Computed values

Task: estimate the r²SCAN result for the (100) surface plane of Sr2ZrSnO6 (P4/mbm) (5.8 Å thick).
Answer: conduction band minimum below the vacuum level 2.31 eV

Task: estimate the HSE06@PBE result for the (010) surface plane of Li4AlTaO6 (Amm2) (15.5 Å thick).
Answer: conduction band minimum below the vacuum level 1.21 eV

Task: estimate the HSE06@PBE result for the (100) surface of SnSi3 (Pmn21) (10.1 Å film, hydrogen-capped).
Answer: conduction band minimum below the vacuum level 3.36 eV

Q: What does HSE03 give for the (11-20) surface of PbCdSSe (R3m) (6.1 Å film)?
A: The conduction band minimum below the vacuum level is 2.97 eV.

Q: What does DFT-LDA give for the (11-20) surface plane of BeZnO2 (P3m1) (8.9 Å thick)?
A: The conduction band minimum below the vacuum level is 3.51 eV.

Experiment gives GeS (Pnma) an electron affinity of 4.11 eV (photoemission ionisation energy minus band gap).
Q: What does rev-vdW-DF2 give for a two-dimensional crystal of orthorhombic GeS (Pnma) (4 ML)?
A: The conduction band minimum below the vacuum level is 3.82 eV.

Task: estimate the GGA-PBE result for the (010) surface plane of Mg2SnO4 (Pbam) (14.7 Å thick).
Answer: conduction band minimum below the vacuum level 3.90 eV

Q: What does r²SCAN give for a two-dimensional crystal of BiSbSe2Te?
A: The conduction band minimum below the vacuum level is 4.59 eV.

Q: What does LDA+SOC give for a sheet of 3R-MoSSe (R3m) (4 layers) (remark: doubtful)?
A: The conduction band minimum below the vacuum level is 3.91 eV.

Q: What does DFT-LDA give for a sheet of TiSSe (P-3m1) (2 layers)?
A: The conduction band minimum below the vacuum level is 6.16 eV.

Q: What does r2SCAN+D3(BJ) give for a two-dimensional crystal of hexagonal GaTe (P63/mmc) (1L nanosheet)?
A: The conduction band minimum below the vacuum level is 3.68 eV.

Q: What does PBE+D3(BJ) give for a two-dimensional crystal of Sb2STe2 (R3m) (3 ML) (remark: doubtful)?
A: The conduction band minimum below the vacuum level is 5.62 eV.

Q: What does PBE+rVV10L give for the (11-20) surface of LaYO3 (P-3m1) (7.5 Å film)?
A: The conduction band minimum below the vacuum level is 1.51 eV.

Task: estimate the r2SCAN+D4 result for a sheet of tetragonal BiOCl (P4/nmm) (2 layers).
Answer: conduction band minimum below the vacuum level 4.71 eV

Task: estimate the GGA-PBE result for a two-dimensional crystal of SnHf2Se6.
Answer: conduction band minimum below the vacuum level 5.53 eV

Q: What does PBE+D3 give for a two-dimensional crystal of PbF4 (I4/mmm) (3 ML)?
A: The conduction band minimum below the vacuum level is 8.29 eV.

Q: What does optB86b-vdW give for a two-dimensional crystal of W2MoS3Se3 (Cm) (1L nanosheet) (remark: doubtful)?
A: The conduction band minimum below the vacuum level is 3.75 eV.

Q: What does HSE give for a sheet of HfZrS3Te (remark: doubtful)?
A: The conduction band minimum below the vacuum level is 4.86 eV.

Task: estimate the PBE0@PBE result for a two-dimensional crystal of FeOCl-type HfNCl (1L nanosheet).
Answer: conduction band minimum below the vacuum level 3.15 eV

Task: estimate the DFT-LDA result for the (11-20) surface plane of CuPt-ordered InGaP2 (8.1 Å thick).
Answer: conduction band minimum below the vacuum level 4.21 eV

Task: estimate the GGA-PBEsol result for P substituting for As in a sheet of WAsBr (under +2% of biaxial strain in its plane, 1 in 12) (remark: doubtful).
Answer: conduction band minimum below the vacuum level 5.14 eV

Q: What does PBE0@PBE give for the (110) surface plane of InAlN2 (I-42d) (5.0 Å thick)?
A: The conduction band minimum below the vacuum level is 3.85 eV.

In experiments on GeSe (Pnma), the electron affinity is 4.27 eV (ionisation energy less the band gap).
Q: What does HSE give for a two-dimensional crystal of orthorhombic GeSe (3 ML)?
A: The conduction band minimum below the vacuum level is 3.43 eV.

Task: estimate the PBEsol+D3(BJ) result for the (010) surface plane of In3PAsSb (Imm2) (6.5 Å thick).
Answer: conduction band minimum below the vacuum level 4.50 eV